{"compound": "hexagonal tricesium antimonide", "space_group": "P6_3/mmc, #194", "method": "CHGNet 0.3.0 (machine-learned potential)", "volume [Å^3/atom]": 56.5}
{"compound": "GaAlAsBi", "space_group": "R3m", "method": "LDA", "volume [Å^3/atom]": 26.4}
{"compound": "β-cobalt metal", "method": "GGA-PBE", "electronic DOS in a window of about ±0.2 eV centered on the Fermi energy [states/eV per atom]": 1.128, "mean magnitude of the group velocity on the Fermi surface [10⁵ m/s]": 3.792, "spin polarisation near the Fermi level [%]": -73.42, "highest spin moment of any atom [Bohr magnetons]": 1.647, "expt.": "Co (cubic close-packed (fcc), nanocrystalline, Fm-3m): ordered moment 1.8 μB (film, 21.6 nm, for Co, 300 K, SQUID magnetometry)"}
{"compound": "trigonal Si2GeSn", "space_group": "P3m1, #156", "system": "-1.5% uniaxial strain along [1-100]", "method": "GGA-PBEsol", "remark": "without LO-TO splitting", "ω_max(Γ) [cm⁻¹]": 439}
{"compound": "cubic Ni2AuSn", "space_group": "Fm-3m, #225", "method": "GGA-PBEsol", "theoretical density [g/cc]": 12.59, "mean NN distance [Å]": 2.647, "unit-cell parameter a [Å]": 6.113, "mean bond length between the Au site and its 8 nearest neighbours [Å]": 2.647}
{"compound": "4H-carborundum", "system": "+1% uniaxial strain along [0001]", "method": "HSE", "calculated smallest valence-to-conduction band gap at the same k-point [eV]": 4.390, "expt.": "unstrained SiC (3C, F-43m): smallest direct gap 6.0 eV (298 K)"}
{"compound": "tetragonal LaScB4C4", "space_group": "P4/m, #83", "method": "MS2", "calculated energy gap [eV]": 0.00}
{"compound": "rhombohedral Pd3Bi2S2", "space_group": "R-3m, #166", "system": "+3.6% shear strain between [0001] and [1-100]", "method": "GGA-PBEsol", "mean NN distance [Å]": 2.478, "d_min(Bi–first shell) [Å]": 2.785, "longest Bi–neighbour distance in the first coordination sphere [Å]": 3.026}
{"compound": "delafossite silver aluminium oxide", "space_group": "R-3m, #166", "method": "SevenNet-0 (machine-learned potential)", "bulk modulus B_0 [GPa]": 148}
{"compound": "rock-salt cadmium(II) telluride", "space_group": "Fm-3m, #225", "method": "GGA-PBE", "elastic modulus C44 [GPa]": 15.43, "VRH Poisson's ratio": 0.318, "longitudinal wave speed c_L in a polycrystal [km s⁻¹]": 3.242, "polycrystalline shear wave velocity [km s⁻¹]": 1.674, "θ_D^el [K]": 182.1, "expt.": "CdTe (F-43m): longitudinal speed of sound 3.08 km/s, Debye temperature 158 K; CdTe (zincblende, F-43m): Poisson's ratio 0.41, transverse speed of sound 1.7 km/s (300 K)"}
{"compound": "B2 nickel monoaluminide", "space_group": "Pm-3m, #221", "method": "SevenNet-l3i5 (machine-learned potential)", "G_H [GPa]": 45.23, "modulus of elasticity (Hill average) [GPa]": 124.2, "elastic modulus C11 [GPa]": 190.8, "elastic modulus C12 [GPa]": 148.7, "elastic modulus C44 [GPa]": 75.08, "expt.": "shear modulus 71.5 GPa (B2, 298 K), Young's modulus 193 GPa (polycrystal, 295 K), C11 204.6 GPa (single crystal), C12 143 GPa (B2, single crystal, 298 K), C44 112 GPa (B2, single crystal, 298 K)"}
{"compound": "orthorhombic TiHfSi2", "space_group": "Pmmm, #47", "method": "LDA", "theoretical density [g/cc]": 7.691, "mean NN distance [Å]": 2.661, "unit-cell parameter a [Å]": 3.707, "b [Å]": 3.819, "lattice parameter c [Å]": 4.309, "mean bond length between the Hf site and its 12 nearest neighbours [Å]": 2.794}